When the manganese titanium selenide MnTi5Se10 (#2) is calculated with r2SCAN meta-GGA, the largest spin moment within a sphere is 4.18 μB.

When TaVPdAu (P4mm) is calculated with r2SCAN meta-GGA, the largest spin moment within a sphere is 1.56 μB.

We ran r2SCAN meta-GGA on BaVS3 (Cmc21) and found that its largest spin moment within a sphere is 0.89 μB and its best other order less best altermagnet is -29 meV per magnetic atom.

We ran r2SCAN meta-GGA on SrCaBiCmO6 (P-1) and found that its largest spin moment within a sphere is 6.29 μB.

We ran r2SCAN meta-GGA on Pd2VAl (P4/mmm) and found that its largest spin moment within a sphere is 1.95 μB.

We ran r2SCAN meta-GGA on the iron iridium germanide FeIr2Ge4 (#12) and found that its largest spin moment within a sphere is 2.30 μB.

We ran r2SCAN meta-GGA on the barium palladium fluoride BaPd2F6 (#139) and found that its largest spin moment within a sphere is 1.17 μB.

When Cs2AgFeCl6 (Fm-3m) is calculated with r²SCAN+U+rVV10, the largest spin moment within a sphere is 4.01 μB. As measured, it has an ordered moment of 3.5 μB (for Fe, 1.5 K, neutron powder diffraction).

We ran r²SCAN+U on Zn2CoWO6 (R3) and found that its largest spin moment within a sphere is 2.60 μB.

We ran r2SCAN meta-GGA on intermetallic Nb2CoIr5 (#38) and found that its largest spin moment within a sphere is 1.60 μB.

We ran r2SCAN meta-GGA on the calcium rhodium nitride Ca2RhN2 (#139) and found that its largest spin moment within a sphere is 0.43 μB.

We ran r2SCAN meta-GGA on Ru2O2F3 (#15) and found that its largest spin moment within a sphere is 0.16 μB and its best other order less best altermagnet is -0.6 meV per magnetic atom.